DFT results

Q: What does PET-OMAD-S (machine-learned potential) give for cubic In<sub>4</sub>SbN<sub>3</sub> [Pm-3m, no. 221]?
A: The formation energy is 0.8 eV per atom.

Task: estimate the OFR2 result for orthorhombic lanthanum gold silicide (LaAuSi) [Pmmm, no. 47] (remark: doubtful: it includes the strain energy of another functional's geometry).
Answer: formation energy -0.9 eV per atom

Task: estimate the HSE06 result for TaNb2Mo5 [I4/mmm] (-1.5% biaxial strain in the (001) plane).
Answer: atomic volume 16 Å³ per atom

Q: What does PBEsol give for orthorhombic Lu<sub>4</sub>S<sub>3</sub>O<sub>4</sub> [Amm2, no. 38]?
A: The formation energy is -2.9 eV per atom.

Task: estimate the rVV10 result for monoclinic Pt<sub>2</sub>GeO<sub>6</sub> [C2/m, no. 12].
Answer: formation energy -0.9 eV per atom

Task: estimate the r2SCAN result for monoclinic InZnCsBr<sub>2</sub>Cl<sub>4</sub> [C2, no. 5].
Answer: unit-cell parameter a 6.717 angstrom, b 11.20 angstrom, lattice constant c 8.025 angstrom, calculated density 3.393 g/cm3, mean distance to the closest neighbouring atom 2.617 angstrom and β (conventional cell) 94.52 °

Q: What does HSE06 give for rhombohedral cadmium mercury sulfide (CdHgS<sub>2</sub>) [R3m, no. 160] (remark: without LO-TO splitting)?
A: The highest phonon wavenumber at q = 0 (without LO–TO splitting) is 294 cm-1.

Task: estimate the HSE12 result for tetragonal Cr-Au-Pd compound CrAu<sub>2</sub>Pd [P4/mmm, no. 123].
Answer: softest optical mode frequency at q = 0 (negative if unstable) 96.95 cm-1

Q: What does PBEsol give for Cd6S5Se [C222]?
A: The atomic volume is 25 Å³ per atom.

Task: estimate the PBEsol result for Be4Se3O [Amm2].
Answer: atomic volume 15 Å³ per atom

Q: What does optB86b-vdW give for hexagonal molybdenum tungsten nitride (MoW<sub>3</sub>N<sub>8</sub>) [P-6m2, no. 187]?
A: The direction-averaged hole mass m<sub>h</sub> (harmonic mean) is 0.446 mₑ and the mixing energy relative to MoN<sub>2</sub> and WN<sub>2</sub> in the P-6m2 structure is -0.550 meV atom⁻¹.

Task: estimate the PBEsol result for tetragonal gallium aluminum arsenide (GaAl<sub>4</sub>As<sub>5</sub>) [I-4, no. 82] (remark: without LO-TO splitting).
Answer: highest phonon wavenumber at q = 0 (without LO–TO splitting) 353 cm-1

Q: What does HSE06 give for tetragonal hafnium germanide (Hf<sub>2</sub>Ge) [I4/mcm, no. 140] (-3% biaxial strain in the (001) plane)?
A: The theoretical energy gap is 0.0 eV.
Experimentally, unstrained Hf2Ge (I4/mcm) has a band gap of 0 eV (metallic, no gap).

Task: estimate the LAK result for rhombohedral CdPb<sub>6</sub>STe<sub>6</sub> [R3m, no. 160] (remark: doubtful: it includes the strain energy of another functional's geometry).
Answer: formation energy -0.5 eV per atom

Q: What does optB88-vdW give for hexagonal Sc-Nb-Zr compound ScNb<sub>3</sub>Zr<sub>2</sub> [P-62m, no. 189]?
A: The average DOS within approximately ±0.2 eV of the Fermi level is 1.284 states/eV per atom.

Task: estimate the EV93 result for tetragonal CaKBN<sub>2</sub> [I-4m2, no. 119].
Answer: effective mass of electrons 0.56 mₑ

Task: estimate the PBEsol result for trigonal iron cobalt germanide (Fe<sub>2</sub>Co<sub>3</sub>Ge) [P-3m1, no. 164].
Answer: magnetization M 1.6 μB per atom

Q: What does r2SCAN+D3(BJ) give for monoclinic Ga<sub>2</sub>AlSbO<sub>7</sub> [Cm, no. 8]?
A: The average high-frequency dielectric constant is 3.634 and the long-wavelength refractive index n<sub>∞</sub> averaged over polarisation directions is 1.906.

Task: estimate the PET-OMat-S (machine-learned potential) result for tetragonal Ti-Mo-Pt compound TiMo<sub>5</sub>Pt<sub>2</sub> [P-4m2, no. 115].
Answer: formation energy -0.2 eV per atom

Task: estimate the MS2 result for trigonal K<sub>3</sub>ClBr<sub>2</sub> [P-3m1, no. 164] (remark: doubtful: it includes the strain energy of another functional's geometry).
Answer: formation energy -2.0 eV per atom

Q: What does r2SCAN give for Sc6N3S2O [C2/m]?
A: The atomic volume is 13 Å³ per atom.

Q: What does TM give for Sn5S2Se2Te [R3m] (remark: doubtful: it includes the strain energy of another functional's geometry)?
A: The formation energy is -0.4 eV per atom.

Task: estimate the PBEsol result for tetragonal TiCdLiNaO<sub>4</sub> [I-4, no. 82] (+1.5% biaxial strain in the (001) plane).
Answer: strain-induced change in total energy 0.794 meV atom⁻¹ and average in-plane normal stress (+ tensile, − compressive) 0.630 GPa

Task: estimate the r2SCAN+D3(BJ)-ATM result for rhombohedral Sr<sub>2</sub>RbO<sub>6</sub>At [R-3, no. 148].
Answer: direction-averaged hole mass m<sub>h</sub> (harmonic mean) 2.858 mₑ